## HfTa2Se6 (C2/m)
optB88-vdW results
density of states N(E) averaged over approximately EF ± 0.2 eV: 0.506 states/eV per atom

## Lu3Al5O12 (Ia-3d), Y substituting for Lu, 1 in 12
HSE06 results
ΔE_sub: -0.20 eV

## Ru2CoAl2 (I4/mmm), (001) surface, 7.0 Å film
HISS results
remark: doubtful: it includes the strain energy of another functional's geometry
γ_surf: 1.35 J/m2

## Cd5HgS3Te2Se (Cm)
r²SCAN0 results
calculated energy gap: 2.03 eV

## Cs2NiBrCl5 (I4mm)
PBEsol+DMFT results
largest local d moment surviving at long times in the paramagnet: 0.032 Bohr magnetons
largest instantaneous d-shell magnetic moment: 1.164 Bohr magnetons

## ZrMnP (Pnma), (010) surface, 3.6 Å film
PBEsol results
avg. NN distance rNN: 2.413 angstrom
slab thickness between the outermost nuclei: 1.760 angstrom
shortest interatomic distance: 2.322 angstrom

## B7P2As3Sb2 (R3m), Ni_B (next to 1 As and 3 P), site fraction 1/28
r2SCAN results
ΔE_sub: 0.95 eV

## Pd5Au2Cu (I4/mmm)
SOGGA results
density of states N(E) averaged over approximately EF ± 0.4 eV: 1.142 states/eV per atom

## CaZrO3 (R-3)
HSE06 results
ΔEf: -3.42 eV atom⁻¹
experiment: CaZrO3 (Pnma): formation enthalpy -1766.9 kJ/mol, or -3.6625 eV/atom (298 K)

## NiCu2Al (P4/mmm), Zn_Al, doped with 25% zinc
PBEsol+DMFT results
largest local d moment surviving at long times in the paramagnet: 0.053 Bohr magnetons
largest instantaneous d-shell magnetic moment: 0.945 Bohr magnetons

## La3CuO6 (Cmc21), neutral La_i, 40-atom host supercell
PBEsol results
calculated max. energy gap near EF: 2.337 eV
calculated HOMO-LUMO gap: 0.178 eV

## LiCdInSe3 (Cm)
PBEsol results
bulk modulus B0: 37 GPa

## ScHf2Pt9 (P4/mmm), neutral Hf vacancy, 24-atom cell
PBEsol results
density of states N(E) averaged over approximately EF ± 0.4 eV: 0.620 states/eV per atom

## TiNbRu2 (P4/mmm), (110) surface, 4.3 Å film
r2SCAN results
remark: doubtful
density of states N(E) averaged over approximately EF ± 0.2 eV: 0.763 states/eV per atom

## SnGeSe2Te2 (P1)
optB86b-vdW results
remark: doubtful
hole effective mass (harmonic mean over directions): 0.310 m0

## MoNi8 (I4/mmm), neutral V_Ni (next to 2 Mo and 10 Ni), 27-atom host supercell
HSE06 results
density of states N(E) averaged over approximately EF ± 0.4 eV: 0.691 states/eV per atom

## Cs4RuO4(010) surface (C2/m), film thickness 6.6 Å
r2SCAN results
conduction band minimum below the vacuum level: 0.47 eV

## Cs2GeCl5Br (I4mm)
r²SCAN+SOC results
calculated direct gap Eg,dir: 2.295 eV

## ordered In0.2Al0.8Sb(100) surface (I-4), film thickness 14.8 Å
HSE06 results
conduction band minimum below the vacuum level: 4.25 eV

## Cu3SbTe4 (Pmn21)
r2SCAN results
volume per atom: 27.8 A^3/atom

## silver gallium selenide (C2/m)
r2SCAN results
volume per atom: 20.3 A^3/atom
experiment: AgGaSe2 (I-42d): volume 24.26 Å³/atom (diffraction)

## Heusler MnRu2Ga (Fm-3m), (110) surface, 6.3 Å film
PBEsol results
remark: not the ground state
work function φ: 4.72 eV

## Cu2NiO3 (Pmmn), (010) surface, 9.3 Å film
r2SCAN results
remark: not the ground state
calculated energy gap: 0.00 eV

## CdHgZn3S5 (Pm)
Stillinger-Weber (force field) results
volume per atom: 21.7 A^3/atom

## Rb2TiF5 (Immm)
PBEsol+DMFT results
calculated energy gap: 1.94 eV

## GdLuO3(001) surface (Pnma), film thickness 11.2 Å
HSE06 results
calculated energy gap: 4.02 eV

## tristrontium dibismuthide (R-3c)
DSH results
calculated max. energy gap near EF: 1.289 eV
calculated HOMO-LUMO gap: 1.289 eV

## SnZnSeTe (Cm), neutral Te vacancy, 36-atom cell, from the pure elements
r²SCAN+rVV10 results
E_form: 1.49 eV

## MgCd2Se3 (C2/m), (110) surface, 11.2 Å film
mTASK results
VBM depth below vacuum: 4.92 eV

## Nb5Al3 (I4/mcm)
PBEsol results
density of states N(E) averaged over approximately EF ± 0.4 eV: 0.760 states/eV per atom

## La3Ti2N6, (101) film, about 8 Å thick (on the ordered crystal's own axes), with Cr for the outermost Ti
PBEsol results
net spin moment: 0.08 μB per atom

## zinc aluminum selenide (P-42m), neutral Se_i, 56-atom host supercell
r²SCAN+D4 results
calculated max. energy gap near EF: 2.121 eV
calculated HOMO-LUMO gap: 2.121 eV
experiment: undoped ZnAl2Se4 (I-4): band gap 3.52 eV (13 K, optical energy gap)